## α-NaFeO2-type KBiSe2
r2SCAN+D3 results
calculated E_g^dir: 1.82 eV
measured: KBiSe2 (alloy, Fm-3m): band gap = 0.84 eV (diffuse reflectance)

## copper diphosphide [P21/c]
HSEsol results
calculated E_g^dir: 1.54 eV

## zinc monoarsenide [Pbca], on the r2SCAN structure
r2SCANh results
calculated E_g^dir: 1.49 eV

## chalcopyrite copper aluminum disulfide [I-42d], on the r2SCAN structure
DFT-HSE06 results
calculated E_g^dir: 3.16 eV
measured: band gap = 3.49 eV (chalcopyrite, 300 K, direct, electroreflectance)

## Ba4Ga4SnSe12 [P-421c], on the r2SCAN+rVV10 structure
an optimally tuned hybrid with spin-orbit coupling results
calculated E_g^dir: 2.96 eV
measured: band gap = 2.16 eV (tetragonal)

## samarium scandate [Pnma]
vdW-DF2 results
remark: 4f levels left out
calculated E_g^dir: 4.26 eV
measured: SmScO3 (Pnma): band gap = 5.55 eV (film, ellipsometry)

## rutile TiO2 [P42/mnm], on the r2SCAN structure
r2SCAN with spin-orbit coupling results
calculated E_g^dir: 2.22 eV
measured: smallest direct gap = 3.2 eV (rutile)

## Li2WO4 [R-3]
DFT-PBE results
calculated E_g^dir: 5.16 eV

## spessartine (Mn3Al2Si3O12)
r2SCAN0 results
calculated E_g^dir: 6.88 eV

## Pb3(B3O7)(NO3) [Pnma], on the r2SCAN structure
G₀W₀@HSE06 results
calculated E_g^dir: 6.06 eV

## gray arsenic
BEEF-vdW results
remark: it relaxed far from the starting structure
calculated E_g^dir: 1.08 eV
measured: As (Cmce): band gap = 0.29 eV (quoted from a scanning tunnelling study)

## RuGa2 [Fddd]
HSEsol results
calculated E_g^dir: 1.58 eV

## Ba6SbB3S12 [P21/c], on the r2SCAN+rVV10 structure
B3LYP results
remark: it relaxed far from the starting structure
calculated E_g^dir: 3.86 eV

## α-tungsten hexachloride
PBE0 results
calculated E_g^dir: 3.75 eV

## DyVO4 [I41/amd]
PBE0 results
remark: 4f levels left out
calculated E_g^dir: 5.36 eV
measured: band gap = 3.65 eV (powder, diffuse reflectance)

## CsGeB3O7 [Pna21]
r2SCANh results
calculated E_g^dir: 6.51 eV
measured: band gap = 5.76 eV

## chalcopyrite LiInTe2 [I-42d]
DFT-HSE06 results
calculated E_g^dir: 2.29 eV
measured: band gap = 1.5 eV (tetragonal, direct)

## gold monoselenide [C2/m]
r2SCAN+D4 results
calculated E_g^dir: 1.03 eV

## manganese phosphorus triselenide [R-3], on the r2SCAN+rVV10 structure
LC-ωPBE results
calculated E_g^dir: 7.23 eV
measured: optical gap = 2.5 eV

## monoclinic gallium(III) selenide
r2SCAN0 results
calculated E_g^dir: 3.12 eV
measured: band gap = 1.98 eV (β, 300 K, electrical)

## AsSeI [P21/c], on the r2SCAN+rVV10 structure
QSGW with the vertex results
calculated E_g^dir: 2.40 eV

## columbite calcium metaniobate
DFT-PBE results
calculated E_g^dir: 3.84 eV

## antimony trifluoride [Ama2]
DFT-HSE06 results
calculated E_g^dir: 6.17 eV

## Ba2B6O9(OH)4 [P21], on the r2SCAN structure
QSGW with the vertex results
calculated E_g^dir: 9.98 eV

## 1T-platinum disulfide [P-3m1]
DFT-HSE06 results
remark: it relaxed far from the starting structure
calculated E_g^dir: 2.50 eV

## thorium oxysulfide [P4/nmm]
DFT (LDA) results
calculated E_g^dir: 0.84 eV
measured: optical gap = 2.22 eV (at an unstated temperature, by optical absorption, on a single crystal)

## BaLa2In2S7 [Pbam]
DFT-HSE06 results
calculated E_g^dir: 2.27 eV

## tetragonal lanthanum oxychloride
revPBE+D3 results
calculated E_g^dir: 4.07 eV

## Cd12Ge17B8O58 [P-4], on the r2SCAN structure
LC-ωPBE results
calculated E_g^dir: 9.62 eV

## CuSiO3·H2O [R-3]
revPBE+D3 results
calculated E_g^dir: 0.98 eV
measured: band gap = 3.8 eV (rhombohedral dioptase, hexahydrate, powder, 300 K, UV-VIS reflectance)

## neodymium(III) telluride [Pnma]
r2SCAN+D4 results
remark: 4f levels left out
calculated E_g^dir: 0.18 eV
measured: Nd2Te3 (Th3P4 type, I-43d): band gap = 0.6 eV

## Ba(IO3)2·H2O [C2/c]
vdW-DF-cx results
calculated E_g^dir: 3.64 eV